| Crystal | Space group | Case | Functional | Remark | Result | lab value |
|---|---|---|---|---|---|---|
| β-Sn₃N₄ | - | - | PBEsol | - | volume 16 Å³/atom | - |
| GeSb₂SeTe₃ | - | neutral vacancy on the tellurium sublattice (VTe) (next to 3 Ge and 3 Sb) in a sheet, 28 atoms/cell | PBEsol | doubtful | ionization energy 5.8 eV | - |
| YAlO₃ | R32, rhombohedral | - | PBEsol | - | mean electron mass 0.48 m_e | - |
| Hf2CO | R-3m | (10-10) surface, 4.7 Å film | PBEsol | - | density of states within about 0.2 eV of the Fermi level 0.463 states/eV per atom | - |
| Re₃Te₂Se₂Br | P1̄, triclinic | - | PBE+D3(BJ) | - | lattice constant a 6.674 Å; lattice constant b 6.835 Å; lattice constant c 9.356 Å; density 8.791 g/cm³; mean distance to the nearest neighbour 2.572 Å; mean spacing of the layers 8.751 Å | - |
| YTaO₄ | P2₁, monoclinic | (100) surface plane, 5.2 Å slab | HSE06@PBE | - | electron affinity 3.2 eV | - |
| γ-LiAlO₂ | - | (001) surface plane, 4.7 Å slab | PBE | - | ionization energy 6.1 eV | - |
| t-Te | - | (0001) surface plane, 8.0 Å slab | RPBE+D3 | - | work function 4.6 eV | Te (P3121): work function 4.95 eV |
| ordered Sn₀.₅Si₀.₅O₂ | P4̄2₁m, tetragonal | neutral vacancy on the oxygen sublattice (VO) (3-fold site), 24-atom supercell, referenced to the pure elements | LDA | doubtful: it includes the strain energy of another functional's geometry | defect formation energy 4.5 eV | - |
| W₃CrO₁₂ | Pmm2, orthorhombic | - | PBE | - | energy of formation -2.0 eV/atom | - |
| MgTaN₂ | P4/mmm, tetragonal | (110) surface plane, 6.5 Å slab | r2SCAN | - | surface energy 1.4 J/m2 | - |
| L10-ordered MnGa | - | (110) surface plane, 3.8 Å slab | PET-OMat-S (machine-learned potential) | - | surface energy 1.3 J/m2 | - |
| ordered InP₀.₅As₀.₅ | R3m, rhombohedral | (112̄0) surface plane, 6.4 Å slab | r2SCAN | doubtful: it includes the strain energy of another functional's geometry | surface energy 0.7 J/m2 | - |
| TiVGe₂ | Imm2, orthorhombic | - | PET-MAD-S 1.6 (machine-learned potential) | doubtful: it relaxed to a cell whose proportions differ from the given one's by over 8% | energy of formation -0.3 eV/atom | - |
| AuGa | - | (001) film, t ≈ 13 Å, outermost Ga atoms replaced with Zn | PBEsol | - | work function 4.3 eV | - |
| Cd₃SSeTe | P3m1, trigonal | substitutional bismuth on the tellurium site (BiTe), ε_biaxial = -1.5%, strain plane (0001) in the ordered-cell basis, doping level 1/4 | PBEsol | doubtful: the moment doesn't fit the electron count, so bands are partly filled on this k-mesh | net spin moment of the cell 0.666 μB; largest spin moment on one atom 0.182 μB | - |